First-principles data

HSE06 hybrid DFT predicts that AlIn3 (space group P63/mmc) has a calculated energy band gap of 0.00 eV. HSE06 hybrid DFT predicts that Y2NiZn (space group Amm2) has a calculated energy band gap of 0.00 eV. HSE06 hybrid DFT predicts that Y2AuCu (space group Amm2) has a calculated energy band gap of 0.00 eV. rSCAN predicts that Li2TlPBr6 (space group R-3) has a calculated energy band gap of 2.30 eV. PBEsol+DMFT gives CoPt2Fe2 (space group I4mm) a calculated energy band gap of 0.00 eV. BEEF-vdW gives Mg5SSeTe3 (space group R3m) a calculated energy band gap of 1.75 eV. PBEsol0 predicts that orthorhombic barium silicide (space group Pnma) (+1.6% biaxial strain in the (010) plane, other dimensions held) has a calculated energy band gap of 2.05 eV. In experiments on unstrained BaSi2 (Pnma), the band gap is 1.24 eV (diffuse reflectance). HSE06+D3(BJ) gives SiGeS2 (space group Cm) a calculated energy band gap of 0.64 eV. HSE06 hybrid DFT gives Mn6SSe2Te3 (space group Pm) (on the lattice of Mg6SSe2Te3) a calculated energy band gap of 1.48 eV. r2SCAN meta-GGA predicts that InGa3PSb3 (space group Pmm2) has a calculated energy band gap of 0.40 eV. HSE06 hybrid DFT predicts that Cs2KCl3 (space group P-3m1) has a calculated energy band gap of 6.16 eV. sX-LDA gives silicon monophosphide (SiP) (space group R-3m) (+2% biaxial strain in the (0001) plane, other dimensions held) a calculated energy band gap of 0.56 eV. Measurements on unstrained SiP (Cmc21) find a band gap of 1.71 eV. M06-SX predicts that Cs4PI (space group C2/m) (remark: doubtful: the gap is so narrow that the bands may be crossed or inverted) has a calculated energy band gap of 0.13 eV. LAK gives LaInSe2 (space group Pmn21) a calculated energy band gap of 1.48 eV. HSE06 hybrid DFT predicts that Ca2Li3 (space group P-3m1) has a calculated energy band gap of 0.00 eV. HSE06 hybrid DFT gives Rb3ClBr2 (space group P-3m1) a calculated energy band gap of 5.48 eV. MVS gives CoNiCu (space group P3m1) a calculated energy band gap of 0.00 eV. GGA-PBEsol gives altaite (lead monotelluride) (+3.6% uniaxial strain along [111], other dimensions held) a calculated energy band gap of 0.48 eV. Experiment gives unstrained PbTe (rock salt, Fm-3m) a band gap of 0.19 eV (4 K, earlier experiment). r2SCAN meta-GGA gives Sn4STe3 (space group C2/m) (on the lattice of Pb4STe3) a calculated energy band gap of 0.27 eV. GGA-PBEsol gives Au3Cu (space group P4/mmm) a calculated energy band gap of 0.00 eV. In experiments on Au3Cu (ordered L1_2, Pm-3m), the band gap is 0 eV (metallic, no gap). DSH+SOC gives Cd4SSeTe2 (space group R3m) (-1% biaxial strain in the (0001) plane) a calculated energy band gap of 0.85 eV. BEEF-vdW gives Ta2Ti4CN2 (space group C2) a calculated energy band gap of 0.00 eV. WC gives SrTiF6 (space group Fm-3m) (on the lattice of SrGeF6) a calculated energy band gap of 5.06 eV. GGA-PBEsol predicts that Mg4BeSe2Te3 (space group Imm2) has a calculated energy band gap of 1.89 eV. AM05 predicts that Sr2AsCl (space group R-3m) has a calculated energy band gap of 1.57 eV. revPBE0+SOC gives cesium hexafluorotitanate(IV) (Cs2TiF6) (space group P-3m1) a calculated energy band gap of 8.03 eV. r2SCANh predicts that In2Ga3As3P2 (space group R3m) has a calculated energy band gap of 0.92 eV. HSE06 hybrid DFT gives molybdenum diarsenide (MoAs2) (space group C2/m) (+4.5% shear strain between [001] and [010]) a calculated energy band gap of 0.00 eV. As measured, unstrained MoAs2 (C2/m) has a band gap of 0 eV (a metal, no gap). r2SCAN meta-GGA predicts that MgZr3N (space group Pmmm) (-3.6% uniaxial strain along [100]) has a calculated energy band gap of 0.00 eV. HISS predicts that Ga5As2Sb3 (space group R3m) (remark: doubtful) has a calculated energy band gap of 0.33 eV. DD-RSH-CAM predicts that h-boron nitride (at 2 GPa) has a calculated energy band gap of 6.48 eV. When BN (hexagonal, P63/mmc) at ambient pressure is measured, the band gap is 5.97 eV (bulk). GGA-PBEsol gives Mg6LaZr (space group P4/mmm) a calculated energy band gap of 0.00 eV.